At the PET-MAD-S 1.6 (machine-learned potential) level, orthorhombic TiZrGeSi3 (space group No. 21) shows a formation energy of -0.47 eV per atom.
According to GFN1-xTB (tight binding), zinc-blende SiGe (space group No. 216) has a volume of 23.1 Å³ per atom.
According to r2SCAN, rhombohedral Co2TiSnO6 (space group No. 146) has a magnetic moment of 0.60 μB per atom.
According to PBE, In substituting for Ge (next to 2 S and 4 Se) in a sheet of GeSSe (1 in 16) has a lattice constant a of 3.528 Å, a lattice constant b of 6.172 Å, a height between the outermost atoms of 3.217 Å, a mean distance from the doped site to its 6 nearest neighbours of 2.681 Å and a change in area per atom of 0.543 %.
At the r2SCAN level, the (10-10) surface of wurtzite SiC (8.0 Å film, hydrogen-capped) shows a distance between the film's outermost nuclei other than H of 6.165 Å and a shortest distance between two atoms other than H of 1.869 Å.
At the LDA level, the point defect Al_Si in trigonal Ge5Si (space group No. 156) (1 in 4) shows a substitution energy of 0.30 eV.
At the PBEsol level, the (001) surface of BiSeCl (space group Pnma) (15.0 Å film) shows a mean distance to the nearest neighbour of 2.810 Å, a distance between the film's outermost nuclei of 14.39 Å and a shortest distance between two atoms of 2.686 Å.
According to PBE, the (0 0 1) surface of tetragonal Li2MnCoAs2 (space group No. 115) (6.2 Å film) (remark: doubtful) has a density of states within about 0.2 eV of the Fermi level of 0.542 states/eV per atom, a spin polarisation near the Fermi level of -20.71 % and a largest spin moment on one atom of 2.271 μB.
At the PBE level, the (010) surface of AlBN2 (space group Pmc21) (10.0 Å film) shows an ionization energy of 5.23 eV.
At the PBE level, monoclinic ZrTa4C5 (space group No. 12) shows a density of states within about 0.4 eV of the Fermi level of 0.291 states/eV per atom.
According to PBEsol, the (11-20) surface of CdHgSe2 (space group P3m1) (6.5 Å film) has an electron affinity of 4.31 eV.
According to PBE0@PBE, a (110) film of ZnSe (about 8 Å thick, with Te for the outermost Se) has a calculated smallest direct gap of 3.275 eV.
According to HSE06@PBE, tetragonal Zr2GeSiO8 (space group No. 82) has a calculated widest gap near the Fermi level of 6.219 eV and a calculated gap between filled and empty levels of 6.219 eV.
At the PBE level, rock-salt YBi (space group No. 225) shows a lattice constant a of 6.326 Å, a density of 7.815 g/cm³, a mean distance to the nearest neighbour of 3.163 Å and a shortest distance between two atoms of 3.163 Å. As measured, YBi (Fm-3m) has a = 6.256 Å (NaCl type).
According to PBE, a neutral Pt vacancy in PtPdTe4 (space group P21/c) (24-atom cell, from the pure elements) (remark: doubtful: it includes the strain energy of another functional's geometry) has a formation energy of 0.88 eV.
At the r2SCAN level, the (0 0 1) surface of tetragonal Ta4N5 (space group No. 87) (8.5 Å film) shows a work function of 2.98 eV.
At the PBEsol level, the (1 0 0) surface of tetragonal Ti3Nb (space group No. 139) (7.8 Å film) shows a surface energy of 1.90 J/m².
At the PBEsol level, the point defect Bi_Pb (site 1 of 3) in trigonal PbGe (space group No. 156) (1 in 12) shows a substitution energy of 0.22 eV.
According to PBE, the (1 1 0) surface of tetragonal NiCuAl (space group No. 107) (12.3 Å film) has a work function of 4.75 eV.
According to PBE+D4, the (1 1 0) surface of 3C-GaP (15.4 Å film) has an electron affinity of 4.18 eV. When it is measured, the electron affinity is 3.74 eV ((110) face, photoemission ionisation energy less the band gap).
At the PBE+D3 level, the neutral point defect O_i in rhombohedral Ba2CuO2Cl (space group No. 166) (24-atom cell) shows a calculated widest gap near the Fermi level of 1.791 eV and a calculated gap between filled and empty levels of 0.420 eV.
According to PBEsol, the (1 0 0) surface of monoclinic NiCu6 (space group No. 12) (12.6 Å film) (remark: doubtful: the k-mesh, or the interpolation on it, may be too coarse) has a density of states within about 0.2 eV of the Fermi level of 0.455 states/eV per atom.
At the r2SCAN level, the (1 0 0) surface of orthorhombic TiNiGe2 (space group No. 31) (7.7 Å film) shows a surface energy of 1.21 J/m².
According to r2SCAN, monoclinic TiNbO4 (space group No. 8) (remark: doubtful) has a density of states within about 0.4 eV of the Fermi level of 0.373 states/eV per atom.